| Crystal | Symmetry | Case | Method | Atomic volume [Å³/atom] | measured |
|---|---|---|---|---|---|
| Tl2PdF3I | Amm2 | - | DFT-r2SCAN | 22.7 | - |
| HfW2O8 | P-3m1 | - | HSE06+D3 | 16.7 | - |
| ZnS (zinc sulfide) | P3m1 | - | DFT-r2SCAN | 19.6 | volume 19.78 Å³/atom (diffraction) |
| Ge4 Pt3 Si1 | Pm | - | PET-OMat-S (machine-learned potential) | 18.3 | - |
| Ge4 Ni1 Pd1 Pt6 | Pm | - | DFT-PBEsol | 15.0 | - |
| Ca3 Hf1 O8 Sr3 | C2/m | +1% uniaxial strain along [001] | DFT-PBEsol | 15.8 | - |
| CaC2 (calcium carbide) | I4/mmm | - | PET-OMAD-S (machine-learned potential) | 15.4 | CaC2 (P-1): volume 16.32 Å³/atom (diffraction) |
| Cd1 Cu1 Na1 S2 | P3m1 | at 4.5 GPa | DFT-r2SCAN | 18.5 | - |
| As4 Ge1 Pb1 Zn2 | I-42m | - | DFT-PBEsol | 24.3 | - |
| Cr1 Fe1 Pt6 | P4/mmm | - | PET-OMat-S (machine-learned potential) | 14.9 | - |
| As4 Ga3 In3 P2 | P3m1 | - | DFT-PBEsol | 24.5 | - |
| Cd6SnS3Se4 | Cm | -2% biaxial strain in the (001) plane | DFT-r2SCAN | 21.9 | - |